First-principles data

| Formula | Symmetry | System | Functional | Remark | Result | experiment |
|---|---|---|---|---|---|---|
| trigonal GeBi3SbTe7 | P3m1, #156 | under biaxial strain of +3% in the (0001) plane | LDA (VWN) | - | calculated energy gap 0.17 eV | - |
| monoclinic Y2SiGeO7 | Cm, #8 | - | mBJ | - | effective mass of electrons 0.66 m_0 | - |
| monoclinic FeMnTlF6 | C2/c, #15 | - | PBE+U | - | total magnetic moment per atom 0.00 Bohr magnetons per atom | - |
| B20 MnSi | P2_13, #198 | - | LDA | - | DOS near EF (about ±0.2 eV) 0.849 states/eV per atom; spin polarisation near the Fermi level -22.54 %; maximum site-projected spin moment 0.785 μ_B | ordered moment 0.4 μB (cubic B20, for Mn, helimagnetic ordered state) |
| Ga2AlN3 | P63mc | +3.38% shear strain between [0001] and [11-20] | GW (G0W0@PBE) | - | calculated smallest direct gap 3.765 eV | Ga2AlN3 (alloy, P63mc): band gap 4.09 eV (film, photoluminescence peak) |
| Fe2CoNiB4 | Pm | +2% biaxial strain in the (001) plane, other dimensions held | PBE | - | total magnetic moment per atom 0.17 Bohr magnetons per atom | - |
| cubic WInO3 | Pm-3m, #221 | +1.5% [001] uniaxial strain, lateral dimensions fixed | PET-OMat-S (machine-learned potential) | without LO-TO splitting | top zone-centre optical mode 487 1/cm | - |
| orthorhombic ordered Sn0.5Ge0.5O2 | Cmmm, #65 | +2% biaxial (001) strain at constant perpendicular cell length | PBEsol+D3(BJ) | - | lowest ω_opt(Γ) (< 0 if imaginary) 68.38 1/cm | - |